DFT results

Calculations on MgCu4Sn in F-43m with r2SCAN yield an a of 6.989 angstrom, a ρ_calc of 7.727 g/cc and an avg. NN distance r_NN of 2.607 angstrom. Experimentally, it has a = 7.042 Å.

Calculations on Co₄NiTi in F4̄3m, No. 216 with r2SCAN (remark: doubtful) yield an a of 6.566 angstrom, a ρ_calc of 8.031 g/cc and an avg. NN distance r_NN of 2.453 angstrom.

With HSE06+D3, we obtain for AsCl₂Br in P1, No. 1 an a of 4.637 angstrom, a unit-cell edge length b of 5.745 angstrom, a unit cell dimension c of 6.499 angstrom, a ρ_calc of 2.579 g/cc, an avg. NN distance r_NN of 2.219 angstrom and a minimum first-shell distance around As of 2.178 angstrom.

With r2SCAN, we obtain for GaAlLi₂I₈ in C2, No. 5 (uniaxial [001] strain of -1.5%) an a of 9.265 angstrom, a unit-cell edge length b of 11.60 angstrom, a unit cell dimension c of 9.146 angstrom, a ρ_calc of 3.802 g/cc, an avg. NN distance r_NN of 2.601 angstrom and a minimum first-shell distance around Li of 2.784 angstrom.

With r2SCAN, we obtain for ZnLaPO in R3̄m, No. 166 an a of 4.029 angstrom, a unit cell dimension c of 31.55 angstrom, a ρ_calc of 5.643 g/cc and an avg. NN distance r_NN of 2.420 angstrom.

With r2SCAN+D3(BJ), we obtain for Zr3S4Te2 in P3m1 an a of 3.763 angstrom, a unit cell dimension c of 18.61 angstrom, a ρ_calc of 4.783 g/cc, an avg. NN distance r_NN of 2.637 angstrom, a minimum first-shell distance around Te of 2.903 angstrom and a maximum first-shell Te–neighbour separation r_max of 2.906 angstrom.

Calculations on LuBrI₂ in P2₁/m, No. 11 (-1.5% biaxial strain parallel to (010)) with r2SCAN+D3(BJ) yield an a of 8.082 angstrom, a unit-cell edge length b of 3.929 angstrom, a unit cell dimension c of 9.663 angstrom, a ρ_calc of 5.889 g/cc, an avg. NN distance r_NN of 2.935 angstrom and a minimum first-shell distance around I of 2.994 angstrom.

Calculations on zinc silicate (Zn₂SiO₄) in I4̄2m, No. 121 (external pressure of 12 GPa) with r2SCAN yield an a of 4.593 angstrom, a unit cell dimension c of 7.465 angstrom, a ρ_calc of 4.700 g/cc, an avg. NN distance r_NN of 1.703 angstrom, a minimum first-shell distance around Si of 1.616 angstrom and a maximum first-shell Si–neighbour separation r_max of 1.616 angstrom. Experimentally, Zn2SiO4 (rhombohedral, R-3) at ambient pressure has a density of 4.2 g/cm³.

With r2SCAN, we obtain for GaFrO₂ in I4̄2d, No. 122 an a of 5.968 angstrom, a unit cell dimension c of 8.319 angstrom, a ρ_calc of 7.279 g/cc, an avg. NN distance r_NN of 2.191 angstrom, a minimum first-shell distance around Ga of 1.849 angstrom and a maximum first-shell Ga–neighbour separation r_max of 1.849 angstrom.

Calculations on SnNi₄Y in Cmmm, No. 65 with r2SCAN yield an a of 5.012 angstrom, a unit-cell edge length b of 8.810 angstrom, a unit cell dimension c of 4.075 angstrom, a ρ_calc of 8.166 g/cc, an avg. NN distance r_NN of 2.524 angstrom and an average distance d_avg from Ni to the 8 nearest atoms of 2.530 angstrom.

With r2SCAN, we obtain for Mg2ScSn in P4/mmm (+2.4% biaxial strain in the (001) plane) an a of 4.461 angstrom, a unit cell dimension c of 4.512 angstrom, a ρ_calc of 3.926 g/cc, an avg. NN distance r_NN of 3.154 angstrom, a minimum first-shell distance around Sc of 3.154 angstrom and a maximum first-shell Sc–neighbour separation r_max of 3.172 angstrom.

With r2SCAN, we obtain for AlNiPtCo₂Si in I2₁2₁2₁, No. 24 an a of 5.408 angstrom, a unit-cell edge length b of 5.476 angstrom, a unit cell dimension c of 10.81 angstrom, a ρ_calc of 8.851 g/cc, an avg. NN distance r_NN of 2.313 angstrom and a minimum first-shell distance around Al of 2.342 angstrom.